DFT results

TbN (Fm-3m) by r2SCAN+rVV10 -> volume per atom 15 Å^3/atom [experiment: volume = 15.01 Å³/atom (diffraction)]
LaTe3 (Cmcm) by revPBE (remark: it relaxed far from the starting structure) -> volume per atom 41 Å^3/atom
cubic SrF2 (Fm-3m) by r2SCAN meta-GGA -> volume per atom 16 Å^3/atom [experiment: volume = 16.26 Å³/atom (diffraction)]
K2Te (Fm-3m) by HSE06+D3 -> volume per atom 42 Å^3/atom [experiment: volume = 45.15 Å³/atom (diffraction)]
cubic Cs2SnBr6 by revPBE+D3 -> volume per atom 37 Å^3/atom
FePS3 (C2/m) by r2SCAN meta-GGA -> volume per atom 20 Å^3/atom [experiment: volume = 19.57 Å³/atom (diffraction)]
Sc5Pb3 (P6_3/mcm) by PBE+D3 -> volume per atom 24 Å^3/atom [experiment: volume = 23.90 Å³/atom (diffraction)]
Pb7Bi4Se13 (C2/m) by BLYP (remark: it relaxed far from the starting structure) -> volume per atom 34 Å^3/atom [experiment: volume = 28.43 Å³/atom (100 K, diffraction)]
Yb2CdS4 thiospinel by RPBE -> volume per atom 26 Å^3/atom [experiment: volume = 24.24 Å³/atom (diffraction)]
YAP (YAlO3), structure relaxed at the r²SCAN level by AFQMC (remark: in a supercell of 20 atoms, carried to the infinite crystal by the RPA) -> volume per atom 10 Å^3/atom [experiment: YAlO3 (P63/mmc): volume = 12.34 Å³/atom (diffraction)]
LaAgSb2 (P4/nmm) by HSE06+D3 -> volume per atom 25 Å^3/atom
η-Ti4Ni2O by DFT (PBE) -> volume per atom 13 Å^3/atom [experiment: volume = 12.98 Å³/atom (diffraction)]
LiYbW2O8 (P2/c) by r2SCAN meta-GGA -> volume per atom 12 Å^3/atom [experiment: volume = 11.82 Å³/atom (diffraction)]
LaRhO3 (Pnma) by r2SCAN0 -> volume per atom 12 Å^3/atom [experiment: volume = 12.43 Å³/atom (294 K, diffraction)]
MnGa4 (Im-3m) by HSE06 hybrid DFT -> volume per atom 18 Å^3/atom
chalcopyrite CdGeP2 by SCAN -> volume per atom 22 Å^3/atom [experiment: volume = 22.15 Å³/atom (diffraction)]
SbSBr (Pnma) by optB86b-vdW -> volume per atom 27 Å^3/atom [experiment: volume = 26.75 Å³/atom (diffraction)]
zero-dimensional perovskite Cs4PbBr6 by MS2 -> volume per atom 44 Å^3/atom [experiment: volume = 42.84 Å³/atom (diffraction)]
Ba2InSbSe5 (Cmc21) by BLYP -> volume per atom 33 Å^3/atom [experiment: volume = 29.56 Å³/atom (153 K, diffraction)]
B11 TiAu by revTPSS -> volume per atom 16 Å^3/atom [experiment: TiAu (Pm-3m): volume = 17.23 Å³/atom (diffraction)]
Sn2Ta2O7 (Fd-3m) by AM05 -> volume per atom 14 Å^3/atom [experiment: volume = 13.08 Å³/atom (diffraction)]
CaGeO3 perovskite (Pnma) by BEEF-vdW -> volume per atom 11 Å^3/atom [experiment: volume = 10.32 Å³/atom (diffraction)]
BaGd2ZnO5 (Pnma) by r2SCAN meta-GGA -> volume per atom 14 Å^3/atom [experiment: volume = 14.36 Å³/atom (diffraction)]
B6P (R-3m) by rev-vdW-DF2 -> volume per atom 9 Å^3/atom
C-type La2O3 by MS2 -> volume per atom 18 Å^3/atom [experiment: volume = 18.62 Å³/atom (diffraction)]
Lu5Sn3 (P6_3/mcm) by OFR2 -> volume per atom 26 Å^3/atom
YB6 (Pm-3m) by RPBE -> volume per atom 10 Å^3/atom
Th3P4-type La3Se4 by LAK -> volume per atom 28 Å^3/atom [experiment: volume = 26.56 Å³/atom (diffraction)]
RbAuCl4 (C2/c) by PBE0 -> volume per atom 32 Å^3/atom [experiment: volume = 29.33 Å³/atom (diffraction)]
AlSb (F-43m) by OFR2 -> volume per atom 29 Å^3/atom [experiment: volume = 28.86 Å³/atom (diffraction)]
CrB-type ScSi (Cmcm) by SCAN -> volume per atom 18 Å^3/atom
filled skutterudite PrRu4P12 by r2SCAN+D3 -> volume per atom 15 Å^3/atom